crystal, space group, system, theory, calculated VBM–CBM gap [eV], experiment
Al2S3, C2/m, "-3% biaxial strain in the (001) plane, other dimensions held", LDA, 2.08, "unstrained Al2S3 (α, P61): band gap = 4.1 eV (300 K)"
SnPbSc₂O₆, R3, -, HSE06, 3.54, -
hexagonal niobium diboride, -, +0.8% isotropic strain within the (101̄0) plane, MS2, 0.00, "unstrained NbB2 (P6/mmm): band gap = 0 eV (a metal, no gap)"
NbTaHf₂C₄, I4/mmm, -, HSE06, 0.00, -
Li₆S₂Se, I4/mmm, +1.5% isotropic strain within the (001) plane, HSE06, 4.10, -
CuSrN, P4₂/mmc, fixed CaCuN cell, LDA, 0.00, -
MoRb₂Cl₄Br₂, I4/mmm, fixed Cs₂MoCl₄Br₂ cell, HSE06, 1.46, -
Ti₂InC, R3m, fixed MgTi₂C cell, LDA, 0.00, "unstrained Ti2InC (P63/mmc): band gap = 0 eV (a metal, no gap)"
TaYAs, I4/mmm, +0.75% isotropic strain within the (001) plane, optB88-vdW, 0.00, -
InMn₂AgTe₄, I4̄2m, +1.5% isotropic strain within the (001) plane, HSE06, 2.00, -
Mo2S3Se, Imm2, -, HSE06, 0.00, "Mo2S3Se (alloy, P63/mmc): optical gap = 1.79 eV (1 layer, photoluminescence)"
Zn₅MgO₆, P3̄m1, under 3 GPa, AM05+U, 2.34, -